First-principles data

With PBE+D3(BJ), we obtain for InGa3S4 (space group P3m1) a minimum optical phonon frequency ω_min at the Γ point (imaginary modes negative) of 22.17 1/cm.
With LDA, we obtain for MgS₅Zn₄ (space group R3m, rhombohedral) (+3% biaxial strain parallel to (0001)) an electron effective mass of 0.17 m_e.
Calculations on Cd₆S₅Se (space group P3m1, trigonal) with PBEsol yield an elastic tensor component C13 of 43.58 GPa, an elastic tensor component C33 of 92.68 GPa, an elastic tensor component C44 of 14.53 GPa, a Poisson's ratio (Hill) of 0.370, a vL (polycrystal) of 4.044 km s⁻¹ and a transverse wave speed cT in a polycrystalline solid of 1.835 km s⁻¹.
Calculations on LuO₆RbSn₂ (space group Amm2, orthorhombic) (at p = 1.5 GPa) with HSE06@PBE yield a theoretical band-gap energy of 3.06 eV.
With PET-MAD-S 1.6 (machine-learned potential), we obtain for PbTe₃Tl₄ (space group I4/mcm, tetragonal) (+1.5% biaxial strain parallel to (001)) a volume of 34.0 Å^3/atom. In the lab, unstrained PbTe3Tl4 (I4/mcm) shows a volume of 31.96 Å³/atom (diffraction).
Calculations on Si₈TiW₃ (space group Immm, orthorhombic) with PET-OMat-S (machine-learned potential) (remark: without LO-TO splitting) yield a highest optical phonon frequency at Γ of 404 1/cm.
With HSE06@PBE, we obtain for cubic SZn (+1% uniaxial strain parallel to [110]) a theoretical band-gap energy of 3.10 eV. In experiments on unstrained SZn (zinc blende, F-43m), the band gap is 3.68 eV (direct, bulk).
With AM05, we obtain for Mg7Ti (space group P-6m2) (+1.5% biaxial strain in the (0001) plane, other dimensions held) a theoretical band-gap energy of 0.00 eV.